DFT results

* trigonal As₂Mg₂Sc in P3̄m1, trigonal, (101̄0) plane strained biaxially by -3%, remaining dimensions unchanged: HSE06+D3(BJ) calculated band-gap energy 0.00 eV
* monoclinic C₈H₇NO₂ in P2₁, monoclinic: rVV10 calculated band-gap energy 2.37 eV
* orthorhombic Ge₄Hf₃Ru₄ in Immm, orthorhombic: EV93 calculated band-gap energy 0.00 eV
* monoclinic AgSbSe₂Zn in P2₁/m, monoclinic, at the lattice parameters of AgHgSbSe₂: WC (remark: doubtful: the gap is so narrow that the bands may be crossed or inverted) calculated band-gap energy 0.13 eV
* orthorhombic Mo₂ReS₈Sn in Pmm2, orthorhombic, ordered Pmm2 structure with 0% unlike-atom pairs: r2SCAN meta-GGA calculated band-gap energy 0.00 eV
* tetragonal BaHfS₄Sr in I4mm, tetragonal: HSE06 hybrid DFT calculated band-gap energy 1.52 eV
* cubic Cu₂MgY in Fm3̄m, cubic: DFT-LDA calculated band-gap energy 0.00 eV
* Mo in Im-3m, -2.25% biaxial strain in the (111) plane: HSE06 hybrid DFT calculated band-gap energy 0.00 eV [lab value: unstrained Mo (Im-3m): band gap 0 eV (a metal, no gap)]
* orthorhombic NbPt₂W in Cmmm, orthorhombic: GGA-PBEsol calculated band-gap energy 0.00 eV
* tetragonal VZr₈ in I4/mmm, tetragonal, -3% equibiaxial strain in (001): PBEsol+DMFT calculated band-gap energy 0.00 eV
* trigonal GeSe₁₀W₄ in P3̄m1, trigonal, at the lattice parameters of HfW₄Se₁₀: HSE06 hybrid DFT calculated band-gap energy 0.00 eV
* LiGeBiSe3 in P3m1, P3m1 order with 33% unlike pairs: r²SCANh calculated band-gap energy 1.49 eV
* orthorhombic MgOS in Imm2, orthorhombic: evGW0@r²SCAN calculated band-gap energy 2.82 eV
* cubic Cr₄GaSe₄Te₄ in F4̄3m, cubic: GGA-PBEsol calculated band-gap energy 0.00 eV
* monoclinic Al₁₆Ca₃Mg in Pm, monoclinic: GGA-PBEsol calculated band-gap energy 0.00 eV
* chalcopyrite As₂CdSi: HSE06 hybrid DFT calculated band-gap energy 1.43 eV [lab value: band gap 1.55 eV (chalcopyrite, at Γ)]